Computed values

SrCaTi2O6 (P4/mmm) by DFT-LDA (remark: doubtful: it includes the strain energy of another functional's geometry) -> heat of formation -3.6 eV/atom
Mg3ZnSi4As8 (#1) by MACE-MPA-0+D3(BJ) (machine-learned potential) -> heat of formation -0.2 eV/atom
Co2FeSi (Fm-3m) by PET-OMat-S (machine-learned potential) -> heat of formation -0.4 eV/atom [experimental value: formation enthalpy -154 kJ/mol (powder, 298 K, high-temperature direct synthesis calorimetry)]
TaZrC (#156) by DFT (PBE) -> heat of formation -0.6 eV/atom
Ba2SrTi3O9 (#65) by DFT (PBE) -> heat of formation -3.1 eV/atom
K2BiNbO6 (#225) by DFT (PBE) -> heat of formation -1.8 eV/atom
Mn6SnP4 (#187) by DFT (PBE) -> heat of formation -0.4 eV/atom
Ca3AsSb (Pm-3m) by DFT (PBEsol) -> heat of formation -0.9 eV/atom
Cs6ZnSnTe6 (#8) by DFT (PBEsol) -> heat of formation -0.8 eV/atom
TaWS2Se2, sheet by PET-OMat-S (machine-learned potential) -> heat of formation -0.8 eV/atom
Hf9Ru4Ni (#194) by DFT (PBE) -> heat of formation -0.4 eV/atom
CaMnTe2 (#12) by MACE-MPA-0 (machine-learned potential) -> heat of formation -0.8 eV/atom
CuInF4 (#65) by DFT (PBE) -> heat of formation -2.0 eV/atom
TaVN2 (#174) by vdW-DF-cx (remark: doubtful: it includes the strain energy of another functional's geometry) -> heat of formation -1.5 eV/atom
clinoenstatite-type magnesium metagermanate by SevenNet-0 (machine-learned potential) -> heat of formation -2.2 eV/atom [experimental value: MgGeO3 (phase not stated): formation enthalpy -1208.3 kJ/mol (298 K)]
ordered Sn0.5Ge0.125Si0.375 (#6) by LAK (remark: doubtful: it includes the strain energy of another functional's geometry) -> heat of formation 0.2 eV/atom
GaBP2 (P3m1) by PET-OMat-S (machine-learned potential) -> heat of formation -0.1 eV/atom
GeSiCSn (#156) by SCAN (remark: doubtful: it includes the strain energy of another functional's geometry) -> heat of formation 0.5 eV/atom
RbLi2CuO2 (I4mm) by MACE-MPA-0 (machine-learned potential) (remark: doubtful: it relaxed to a cell whose proportions differ from the given one's by over 8%) -> heat of formation -1.3 eV/atom
LiAgCl2 (R-3m) by LAK (remark: doubtful: it includes the strain energy of another functional's geometry) -> heat of formation -1.5 eV/atom
CsMoH3 (Pm-3m) by DFT (PBE) (remark: doubtful: it includes the strain energy of another functional's geometry) -> heat of formation 0.5 eV/atom
CrFeO3 (R32) by revPBE -> heat of formation -1.6 eV/atom
ordered TaS0.5Se1.5 (#8) by TPSS (remark: doubtful: it includes the strain energy of another functional's geometry) -> heat of formation -0.9 eV/atom
karrooite (magnesium dititanate) (#63) by DFT (PBEsol) (remark: doubtful: it includes the strain energy of another functional's geometry) -> heat of formation -3.1 eV/atom [experimental value: formation enthalpy -2509.3 kJ/mol (298 K, solution calorimetry)]
ordered Sc0.5Ga0.5N (#12) by DFT (PBE) (remark: doubtful: it includes the strain energy of another functional's geometry) -> heat of formation -0.9 eV/atom
W3ReS4Te4 (#6) by DFT (PBEsol) (remark: doubtful: it includes the strain energy of another functional's geometry) -> heat of formation -0.3 eV/atom
tetragonal diplatinum silicide by MACE-MPA-0 (machine-learned potential) (remark: doubtful) -> heat of formation -0.7 eV/atom [experimental value: formation enthalpy -213 kJ/mol (298 K)]
InGa2As2Sb (#156) by DFT (r2SCAN) -> heat of formation -0.3 eV/atom
MnCoAgGe (#216) by PET-OMat-S (machine-learned potential) -> heat of formation 0.2 eV/atom
GaBNSb (#187) by r²SCAN+D4 -> heat of formation 0.6 eV/atom
NbVSe4 (#65) by DFT (PBE) (remark: not the ground state) -> heat of formation -0.6 eV/atom
Ta2NbC3 (I4/mmm) by DFT (PBEsol) -> heat of formation -0.7 eV/atom